First-principles data

Task: estimate the HSE06+D3(BJ) result for Zr2Sn2PtS10 (zirconium tin platinum sulfide) [P-3m1, trigonal].
Answer: elastic stiffness constant C33 47.34 GPa, elastic stiffness constant C44 17.04 GPa and ν_VRH 0.221

Q: What does SOGGA give for Rb2CaMgSb2 (rubidium calcium magnesium antimonide) [P-4m2, tetragonal]?
A: The elastic stiffness constant C33 is 32.18 GPa, the elastic stiffness constant C44 is 8.23 GPa, the ν_VRH is 0.265, the longitudinal sound velocity v_l (polycrystalline) is 3.181 km s⁻¹, the shear sound speed (polycrystalline) is 1.800 km s⁻¹ and the elastic Debye temperature θ_D is 180.5 K.

Task: estimate the GGA-PBEsol result for intermetallic Sc3Ru2Cu [P4/mmm, tetragonal].
Answer: elastic stiffness constant C33 183.3 GPa, elastic stiffness constant C44 51.49 GPa, isotropically averaged Drude plasma energy 4.905 eV, basal-plane Drude plasma energy ħω_p 4.572 eV, ħω_p,c 5.511 eV and directionally averaged resistivity–mean free path product 11.53 10⁻¹⁶ Ω m²

Q: What does B3LYP+SOC give for Ag2 Cd1 Se4 Si1 [I-42m, tetragonal]?
A: The elastic stiffness constant C33 is 60.10 GPa, the elastic stiffness constant C44 is 21.42 GPa, the ν_VRH is 0.332, the longitudinal sound velocity v_l (polycrystalline) is 3.633 km s⁻¹, the shear sound speed (polycrystalline) is 1.821 km s⁻¹ and the elastic Debye temperature θ_D is 201.9 K.

Q: What does GGA-PBEsol give for intermetallic LaTi2Al4 [I4/mmm, tetragonal]?
A: The elastic stiffness constant C33 is 103.6 GPa, the elastic stiffness constant C44 is 54.07 GPa, the ν_VRH is 0.268, the longitudinal sound velocity v_l (polycrystalline) is 5.915 km s⁻¹, the shear sound speed (polycrystalline) is 3.328 km s⁻¹ and the elastic Debye temperature θ_D is 415.9 K.

Task: estimate the GGA-PBEsol result for intermetallic Hf3Ni2Cu [P4/mmm, tetragonal].
Answer: elastic stiffness constant C33 191.1 GPa, elastic stiffness constant C44 46.14 GPa, ν_VRH 0.382, longitudinal sound velocity v_l (polycrystalline) 4.085 km s⁻¹, shear sound speed (polycrystalline) 1.783 km s⁻¹ and elastic Debye temperature θ_D 239.1 K

Task: estimate the GGA-PBEsol result for Ca2Pd3In [R-3m].
Answer: elastic stiffness constant C33 173.3 GPa, elastic stiffness constant C44 27.45 GPa, ν_VRH 0.322, longitudinal sound velocity v_l (polycrystalline) 4.436 km s⁻¹, shear sound speed (polycrystalline) 2.274 km s⁻¹ and elastic Debye temperature θ_D 280.6 K

Task: estimate the HSE result for Ba1 Cu1 F1 P1 [P4/nmm, tetragonal].
Answer: elastic stiffness constant C33 91.70 GPa, elastic stiffness constant C44 42.04 GPa, ν_VRH 0.268, longitudinal sound velocity v_l (polycrystalline) 4.527 km s⁻¹, shear sound speed (polycrystalline) 2.548 km s⁻¹ and elastic Debye temperature θ_D 313.7 K

Q: What does HSE give for Ba1 I1 O6 Tl1 [P312, trigonal]?
A: The elastic stiffness constant C33 is 86.39 GPa, the elastic stiffness constant C44 is 29.25 GPa, the ν_VRH is 0.328, the longitudinal sound velocity v_l (polycrystalline) is 4.396 km s⁻¹, the shear sound speed (polycrystalline) is 2.224 km s⁻¹ and the elastic Debye temperature θ_D is 290.7 K.

Task: estimate the GGA-PBEsol result for Ca1 Hf1 O6 Sb2 [R3, rhombohedral].
Answer: elastic stiffness constant C33 40.65 GPa, elastic stiffness constant C44 19.13 GPa, ν_VRH 0.212, longitudinal sound velocity v_l (polycrystalline) 3.368 km s⁻¹, shear sound speed (polycrystalline) 2.035 km s⁻¹ and elastic Debye temperature θ_D 266.8 K

Task: estimate the rev-vdW-DF2 result for Bi1 I1 O2 Sn1 [I4mm, tetragonal].
Answer: elastic stiffness constant C33 33.49 GPa, elastic stiffness constant C44 23.21 GPa and ν_VRH 0.242

Q: What does GGA-PBEsol give for Ti2Pt3 [I4/mmm]?
A: The elastic stiffness constant C33 is 372.7 GPa, the elastic stiffness constant C44 is 107.5 GPa, the ν_VRH is 0.328, the longitudinal sound velocity v_l (polycrystalline) is 4.781 km s⁻¹, the shear sound speed (polycrystalline) is 2.419 km s⁻¹ and the elastic Debye temperature θ_D is 327.7 K.

Q: What does GGA-PBEsol give for ZrWAlC (zirconium tungsten aluminum carbide) [P-3m1, trigonal]?
A: The elastic stiffness constant C33 is 279.2 GPa, the elastic stiffness constant C44 is 137.6 GPa, the ν_VRH is 0.232, the longitudinal sound velocity v_l (polycrystalline) is 6.020 km s⁻¹, the shear sound speed (polycrystalline) is 3.558 km s⁻¹ and the elastic Debye temperature θ_D is 477.3 K.

Task: estimate the HSE result for Sn2PbSi5 (tin lead silicide) [P-42m, tetragonal].
Answer: elastic stiffness constant C33 112.0 GPa, elastic stiffness constant C44 55.61 GPa, ν_VRH 0.228, longitudinal sound velocity v_l (polycrystalline) 5.198 km s⁻¹, shear sound speed (polycrystalline) 3.084 km s⁻¹ and elastic Debye temperature θ_D 344.9 K

Q: What does GGA-PBEsol give for Cs1 La1 Se1 Te1 [R3m, rhombohedral]?
A: The elastic stiffness constant C33 is 53.36 GPa, the elastic stiffness constant C44 is 15.55 GPa, the ν_VRH is 0.280, the longitudinal sound velocity v_l (polycrystalline) is 3.115 km s⁻¹, the shear sound speed (polycrystalline) is 1.721 km s⁻¹ and the elastic Debye temperature θ_D is 169.5 K.

Task: estimate the GGA-PBEsol result for intermetallic ZrTi2Al2 [P4/mbm, tetragonal].
Answer: elastic stiffness constant C33 172.7 GPa, elastic stiffness constant C44 88.83 GPa, ν_VRH 0.236, longitudinal sound velocity v_l (polycrystalline) 6.858 km s⁻¹, shear sound speed (polycrystalline) 4.033 km s⁻¹ and elastic Debye temperature θ_D 513.3 K

Task: estimate the GGA-PBEsol result for K2PbSe2 (potassium lead selenide) [P-3m1, trigonal].
Answer: elastic stiffness constant C33 24.46 GPa, elastic stiffness constant C44 13.68 GPa, ν_VRH 0.343, longitudinal sound velocity v_l (polycrystalline) 2.869 km s⁻¹, shear sound speed (polycrystalline) 1.404 km s⁻¹ and elastic Debye temperature θ_D 147.7 K

Q: What does GGA-PBEsol give for InAl5As6 (indium aluminum arsenide) [R3, rhombohedral]?
A: The elastic stiffness constant C33 is 140.5 GPa, the elastic stiffness constant C44 is 29.07 GPa, the ν_VRH is 0.279, the Vickers hardness (empirical model) is 5.399 GPa, the longitudinal sound velocity v_l (polycrystalline) is 5.348 km s⁻¹ and the shear sound speed (polycrystalline) is 2.959 km s⁻¹.

Q: What does GGA-PBEsol give for Ga2 Sb1 Te4 [I4/m, tetragonal]?
A: The elastic stiffness constant C33 is 61.88 GPa, the elastic stiffness constant C44 is 11.38 GPa, the ν_VRH is 0.254, the longitudinal sound velocity v_l (polycrystalline) is 2.537 km s⁻¹, the shear sound speed (polycrystalline) is 1.457 km s⁻¹ and the elastic Debye temperature θ_D is 155.3 K.

Q: What does GGA-PBEsol give for AgZnVO4 [I-4]?
A: The elastic stiffness constant C33 is 85.34 GPa, the elastic stiffness constant C44 is 18.78 GPa, the ν_VRH is 0.388, the longitudinal sound velocity v_l (polycrystalline) is 4.302 km s⁻¹, the shear sound speed (polycrystalline) is 1.840 km s⁻¹ and the elastic Debye temperature θ_D is 251.4 K.

Task: estimate the GGA-PBEsol result for As1 B1 O3 Sr3 [P63/mmc, hexagonal].
Answer: elastic stiffness constant C33 81.31 GPa, elastic stiffness constant C44 32.24 GPa, ν_VRH 0.225, longitudinal sound velocity v_l (polycrystalline) 5.097 km s⁻¹, shear sound speed (polycrystalline) 3.038 km s⁻¹ and elastic Debye temperature θ_D 374.0 K

Q: What does DFT-LDA give for CsScCdCl6 (cesium scandium cadmium chloride) [P312, trigonal]?
A: The elastic stiffness constant C33 is 18.78 GPa, the elastic stiffness constant C44 is 8.77 GPa, the ν_VRH is 0.364, the longitudinal sound velocity v_l (polycrystalline) is 3.083 km s⁻¹, the shear sound speed (polycrystalline) is 1.427 km s⁻¹ and the elastic Debye temperature θ_D is 152.4 K.

Q: What does GGA-PBEsol give for La2Ni3P4 [P-4m2]?
A: The elastic stiffness constant C33 is 203.2 GPa, the elastic stiffness constant C44 is 93.70 GPa, the ν_VRH is 0.251, the longitudinal sound velocity v_l (polycrystalline) is 6.053 km s⁻¹, the shear sound speed (polycrystalline) is 3.491 km s⁻¹ and the elastic Debye temperature θ_D is 456.4 K.

Q: What does HSE give for CaPt3Ga4 [P4/mmm]?
A: The elastic stiffness constant C33 is 153.6 GPa, the elastic stiffness constant C44 is 14.90 GPa, the ν_VRH is 0.438, the longitudinal sound velocity v_l (polycrystalline) is 3.490 km s⁻¹, the shear sound speed (polycrystalline) is 1.157 km s⁻¹ and the elastic Debye temperature θ_D is 147.8 K.

Task: estimate the GGA-PBEsol result for Ba1 F1 In1 Si1 [P4/nmm, tetragonal].
Answer: elastic stiffness constant C33 55.01 GPa, elastic stiffness constant C44 16.33 GPa, ν_VRH 0.307, longitudinal sound velocity v_l (polycrystalline) 3.694 km s⁻¹, shear sound speed (polycrystalline) 1.949 km s⁻¹ and elastic Debye temperature θ_D 228.1 K

Task: estimate the GGA-PBEsol result for Ru4Zn2GaGe (ruthenium zinc gallium germanide) [P4/mmm, tetragonal].
Answer: elastic stiffness constant C33 308.8 GPa, elastic stiffness constant C44 131.1 GPa, ν_VRH 0.312, longitudinal sound velocity v_l (polycrystalline) 5.799 km s⁻¹, shear sound speed (polycrystalline) 3.032 km s⁻¹ and elastic Debye temperature θ_D 426.8 K

Task: estimate the GGA-PBEsol result for intermetallic AuCu5In2 [I4/mmm, tetragonal].
Answer: elastic stiffness constant C33 151.3 GPa, elastic stiffness constant C44 67.71 GPa, ν_VRH 0.364, longitudinal sound velocity v_l (polycrystalline) 4.202 km s⁻¹, shear sound speed (polycrystalline) 1.943 km s⁻¹ and elastic Debye temperature θ_D 267.8 K

Task: estimate the GGA-PBEsol result for Cd1 O6 Se1 Ti1 [P312, trigonal].
Answer: elastic stiffness constant C33 145.9 GPa, elastic stiffness constant C44 33.51 GPa, ν_VRH 0.333, longitudinal sound velocity v_l (polycrystalline) 6.025 km s⁻¹, shear sound speed (polycrystalline) 3.013 km s⁻¹ and elastic Debye temperature θ_D 445.9 K

Task: estimate the GGA-PBEsol result for Ba4 Cl1 Sb1 Te2 [I4/mmm, tetragonal].
Answer: elastic stiffness constant C33 60.62 GPa, elastic stiffness constant C44 10.32 GPa, ν_VRH 0.259, longitudinal sound velocity v_l (polycrystalline) 3.213 km s⁻¹, shear sound speed (polycrystalline) 1.832 km s⁻¹ and elastic Debye temperature θ_D 176.7 K

Q: What does GFN1-xTB (tight binding) give for S1 Se5 W3 [P3m1, trigonal]?
A: The elastic stiffness constant C33 is 74.00 GPa, the elastic stiffness constant C44 is 24.70 GPa and the ν_VRH is 0.231.

Task: estimate the GGA-PBEsol result for YAlO3 (yttrium aluminum oxide) [R32, rhombohedral].
Answer: elastic stiffness constant C33 229.4 GPa, elastic stiffness constant C44 75.29 GPa, ν_VRH 0.313, longitudinal sound velocity v_l (polycrystalline) 7.708 km s⁻¹, shear sound speed (polycrystalline) 4.024 km s⁻¹ and elastic Debye temperature θ_D 597.0 K
Measurements on YAlO3 (Pnma) find a longitudinal speed of sound of 8.13 km/s (at room temperature, from the elastic moduli and density). Measurements on YAlO3 (perovskite structure, Pnma) find a transverse speed of sound of 4.57 km/s (polycrystal).

Q: What does GAM give for PdNiSi (palladium nickel silicide) [P42/mmc, tetragonal]?
A: The elastic stiffness constant C33 is 196.6 GPa, the elastic stiffness constant C44 is 62.99 GPa, the ν_VRH is 0.381, the longitudinal sound velocity v_l (polycrystalline) is 5.357 km s⁻¹, the shear sound speed (polycrystalline) is 2.347 km s⁻¹ and the elastic Debye temperature θ_D is 326.9 K.